Calculated properties

WC run on Na2ReCl6 (space group Fm-3m) finished: magnetization M = 0.33 Bohr magnetons per atom
PBEsol run on MgReSbBi (space group I4/mmm) finished: mean atomic volume = 22.2 Å3/atom
MACE-MPA-0 (machine-learned potential) run on Ti2V3MoN6 (space group P3m1), at 10 gigapascals finished: mean atomic volume = 8.9 Å3/atom
PET-OMat-S (machine-learned potential) run on Co2RhAl (space group Immm) finished: G_Hill = 78.58 GPa, E_Hill = 206.4 GPa, ν_VRH = 0.313, aggregate compressional wave velocity V_P = 5.905 km s⁻¹, v_t (polycrystal) = 3.078 km s⁻¹, elastic-constant Debye temperature T_D = 443.0 K
PBEsol run on MoP (space group P-6m2), -3% uniaxial strain along [11-20] (remark: without LO-TO splitting) finished: ω_max(Γ) = 420 cm-1 [observed: unstrained MoP (P-6m2): highest zone-centre phonon 409 cm⁻¹ (single crystal, Raman at room temperature)]
rVV10 run on ordered PbS0.5Se0.5 (space group Pmmn), at 1.5 gigapascals finished: lowest zone-center optical phonon frequency (negative if imaginary) = 26.87 cm-1
MACE-MPA-0 (machine-learned potential) run on In3Te2S (space group P-3m1) finished: G_Hill = 16.01 GPa, E_Hill = 41.13 GPa, single-crystal elastic constant C11 = 57.83 GPa, single-crystal elastic constant C12 = 24.84 GPa, single-crystal elastic constant C13 = 21.93 GPa, single-crystal elastic constant C33 = 39.18 GPa
PBEsol run on zincblende SiC, biaxially strained by +1% in the (001) plane finished: E_strain = 2.683 meV per atom, average in-plane stress (tensile positive) = 4.153 GPa
r2SCAN run on PdAu (space group R-3m), +1.6% biaxial strain in the (0001) plane finished: density of states within about 0.2 eV of the Fermi energy = 0.582 states/eV per atom, avg. Fermi velocity v_F = 5.294 10⁵ m/s, E_strain = 5.720 meV per atom, average in-plane stress (tensile positive) = 3.360 GPa
HSEsol run on InAl2AsSb2 (space group Cm) finished: theoretical minimum direct band gap = 1.235 eV
PBE run on K3RbSeTe4 (space group Ima2) finished: formation energy from the elements = -0.60 eV/atom
PBE0+D3(BJ)-ATM run on LaYAl2O6 (space group R32), +3.6% axial strain along [11-20] at fixed cross-section (remark: doubtful: the cells may differ in a second way, such as a distortion that only some of them made, so their differences needn't come from the stated change) finished: theoretical band gap = 6.62 eV
PET-OMAD-S (machine-learned potential) run on SrAgSF (space group P4/nmm), -3.6% axial strain along [001] at fixed cross-section finished: E_strain = 5.926 meV per atom, uniaxial stress (+ tensile, − compressive) = -2.987 GPa
PBE run on Sc3TiN4 (space group Pm-3m), same cell size and shape as YSc3N4 finished: bulk modulus B = 123 GPa
PBEsol run on bcc Cs finished: mean atomic volume = 108.6 Å3/atom [observed: volume 110.45 Å³/atom (5 K, diffraction)]
PET-OMAD-S+D3(BJ) (machine-learned potential) run on demicheleite-(Br) (BiSBr) (space group Pnma), +2.4% uniaxial strain along [001] finished: mean atomic volume = 25.1 Å3/atom [observed: unstrained BiSBr (Pnma): volume 26.00 Å³/atom (diffraction)]